DFT results

compound	symmetry	case	functional	result	measured
RbCl	Pm-3m	-	PBE	calculated direct gap Eg,dir 4.854 eV	RbCl (Fm-3m): band gap = 8.3 eV
CuCd2GaS4	I-42m	-3.6% biaxial strain in the (100) plane, other dimensions held	PET-MAD-S 1.6 (machine-learned potential)	min. optical phonon freq. at Γ (imag. as negative) 44.93 cm^-1	-
Mn3Cu2TeO8	R-3m	-	r2SCAN	largest atomic spin magnetic moment 4.190 μB	-
wurtzite AlSb	P63mc	-	GW (G0W0 from PBE)	calculated band gap 1.55 eV	AlSb (sphalerite, F-43m): band gap = 1.58 eV (300 K, indirect)
Hf2ZrTaO8	Pmm2	-	MACE-MPA-0 (machine-learned potential)	enthalpy of formation -3.39 eV atom⁻¹	-
MoWP2I2	P-6m2	at 4 GPa	PBE+D3(BJ)	calculated band gap 0.00 eV	-
ordered W0.5Mo0.5	Cmmm	-	SevenNet-0 (machine-learned potential)	cell volume per atom 16.1 Å3/atom	-
NaYF4	R-3m	-	PBE	lattice parameter along the a axis 3.954 Å; lattice constant c 19.23 Å; ρ_calc 3.595 g cm⁻³; average nearest-neighbour interatomic distance 2.277 Å	NaYF4 (β, fluorite structure, Fm-3m): density = 3.87 g/cm³ (298 K)
YSc6InN8	C2/m	-	rSCAN	calculated band gap 0.79 eV	-
SrGeO3	R32	pressure: 20 GPa	PBE	lattice parameter along the a axis 5.559 Å; lattice constant c 13.02 Å; ρ_calc 5.955 g cm⁻³; average nearest-neighbour interatomic distance 1.983 Å; smallest first-neighbour distance of oxygen 1.908 Å; maximum distance from O to its first-shell neighbors 1.945 Å	SrGeO3 (triclinic, P-1) at ambient pressure: density = 4.47 g/cm³ (direct density measurement)
TaN	P63mc	-	PBEsol	cell volume per atom 12.8 Å3/atom	TaN (P6/mmm): volume = 11.31 Å³/atom (diffraction)
CdS	P-6m2	-	PBE+D3(BJ)	ρ_calc 5.873 g cm⁻³; average nearest-neighbour interatomic distance 2.742 Å; lattice parameter along the a axis 3.721 Å; lattice constant c 3.407 Å; shortest Cd nearest-neighbor distance 2.742 Å	CdS (wurtzite, zincblende): density = 4.82 g/cm³ (300 K)
Mn2Co3Ni3	P-4m2	-1% uniaxial strain along [001]	PBEsol	density of states within about 0.2 eV of the Fermi energy 1.419 states/eV per atom; spin polarization P close to the Fermi level 22.21 %; largest atomic spin magnetic moment 2.710 μB	-
ordered Ta0.5Nb0.5Co2	F-43m	-	PBE	enthalpy of formation -0.19 eV atom⁻¹	-
příbramite (CuSbSe2)	-	-	r2SCAN	calculated band gap 0.73 eV	optical gap = 1.04 eV (taken as an indirect gap, at an unstated temperature, by diffuse reflectance, on a powder)
Co5Al3O9F	Pm	-	PBE+U	magnetization M 0.17 μB per atom	-